Calculated properties

Compound  Space group  System  Theory  Remark  Result  observed
Ba2ZrGeO6  P4/mmm  -  MACE-MPA-0 (machine-learned potential)  without LO-TO splitting  highest Γ-point phonon frequency 668 cm-1  -
LaAgOS  P4/nmm  -  GW (G0W0 from HSE06)  -  calculated bandgap energy 2.6 eV  -
In2GaP3 (indium gallium phosphide)  R3  -  PET-OMat-S (machine-learned potential)  -  formation energy -0.3 eV/atom  -
intermetallic Sr2Ir2Zn3Cd  Pm  -  PBEsol  -  polycrystalline longitudinal sound velocity 3.369 km/s; transverse elastic wave velocity in the polycrystal 1.626 km/s; Debye temperature from elastic wave velocities 192.3 K  -
Ga4SnSb2Se  I-42m  -  HSE06  -  formation energy -0.3 eV/atom  -
MgCd2SSe2  P3m1  -  LAK  -  calculated bandgap energy 1.0 eV  -
Cd4MgTe5 (cadmium magnesium telluride)  R-3m  -  r²SCAN  -  average volume per atom 28 Å³/atom  -
intermetallic TaCo3  Fmmm  -  MACE-MPA-0 (machine-learned potential)  -  average volume per atom 12 Å³/atom  TaCo3 (Pm-3m): volume = 12.36 Å³/atom (diffraction)
BaSrBi2S5  Cm  -  PBEsol  -  harmonic mean of the directional hole effective masses 0.340 mₑ; shear modulus (VRH average) 19.01 GPa; VRH-averaged elastic modulus E 50.91 GPa; Γ-point frequency of the computational cell's topmost phonon branch 271.0 cm-1; enthalpy of mixing ΔH_mix from the C2/m end members Ba2Bi2S5 and Sr2Bi2S5 2.981 meV/atom; νH 0.339  -
AgCuSc2Se4 (silver copper scandium selenide)  I-42m  +1.5% axial strain along [001] at fixed cross-section  r²SCAN  -  static dielectric constant ε0 10  -
intermetallic Sr2CuNi2  Immm  -  r²SCAN  -  formation energy 0.0 eV/atom  -
MgCdO2  I-42d  at 12 GPa  r²SCAN  -  static dielectric constant ε0 11  -
In2Al5P3As4  R3m  ε_[0001] = -3%, uniaxial  r²SCAN  -  strain energy per atom 8.939 meV/atom; axial stress under uniaxial loading (tensile positive) -4.064 GPa  -
LiLu2TaO6 (lithium lutetium tantalum oxide)  P21/c  at the lattice parameters of LiLa2TaO6  DD-r2SCANH  -  calculated bandgap energy 6.6 eV  -
BaNi2Si (barium nickel silicide)  R-3m  -  MACE-MPA-0 (machine-learned potential)  -  wavenumber of the lowest-lying optical phonon at the Brillouin zone centre (negative if imaginary) 52.22 cm-1  -
intermetallic MnV4W  F-43m  -  PBEsol+SOC  -  magnetic moment 0.3 μB per atom  -